First-principles data

According to MACE-MPA-0 (machine-learned potential), CrNbCSi (R3m) (remark: without LO-TO splitting) has a top zone-centre optical mode of 442 cm⁻¹.
At the PBE level, Y2GeSnO7 (Cm) (remark: without LO-TO splitting) shows a top zone-centre optical mode of 842 cm⁻¹.
According to LDA, tetragonal BaTiO3 (-3% biaxial strain in the (100) plane) (remark: doubtful; without LO-TO splitting) has a top zone-centre optical mode of 552 cm⁻¹. Measurements on unstrained BaTiO3 (P4mm) find a highest zone-centre phonon of 515 cm⁻¹ (single crystal, Raman).
According to PET-OMAD-S (machine-learned potential), ordered In0.5Ga0.5N (P-4m2) (remark: without LO-TO splitting) has a top zone-centre optical mode of 607 cm⁻¹.